First-principles data

Formula  Space group  Theory  Formation energy [eV/atom]  experiment
CoPS3  C2/m  vdW-DF-cx  -0.30  -
hexagonal lanthanum oxysulfide  P-3m1, #164  DFT-LDA  -3.39  formation enthalpy -1724 kJ/mol, or -3.573 eV/atom (powder, average of compiled experimental values)
B2 YCu  -  MS2  -0.20  formation enthalpy -39 kJ/mol, or -0.2 eV/atom
Cd4As2I3  Pa-3, #205  OFR2  -0.40  -
delta-tantalum mononitride  -  PBE+D3  -0.96  TaN (phase not stated): formation enthalpy -58.2 kcal/mol (298 K)
GaNb4S8  F-43m  r2SCAN meta-GGA  -1.20  -
alpha-SrSiO3  C2/c  rev-vdW-DF2  -3.16  formation enthalpy -390.6 kcal/mol, or -3.388 eV/atom
VMoO5 (vanadyl molybdate)  P4/n, #85  vdW-DF2  -2.48  -
Nb2CAs MAX phase  P63/mmc  HSEsol  -0.85  -
zircon-type lutetium orthovanadate  I41/amd, #141  GGA-PBE  -2.98  -
RuIn3  P42/mnm, #136  DFT-LDA  -0.16  -
Sm4GaSbS9  Aea2, #41  GGA-PBEsol  -1.60  -